DFT results

At the HSE06 level, defect chalcopyrite MnGa2S4 shows a calculated least direct gap of 3.52 eV. Measurements on it find a band gap of 3.47 eV (single crystal, in the basal plane, spectroscopic ellipsometry).

At the r²SCAN level, VFe9Co2Si4 (space group Cmmm) shows a density of 7.41 g/cm³, an energy above competing phases of 32 meV/atom, a cohesive energy of 4.95 eV/atom and a states at Fermi level of 0.62 per eV per atom.

At the r2SCAN, for the best-conducting or the mean polarisation level, K6Na6WO6 (space group R-3) shows an energy of the lowest plasmon for the best-conducting or the mean polarisation of 2.58 eV.

At the r²SCAN level, IrIn2 (space group Fddd) shows a volume of 20.0 Å³ per atom.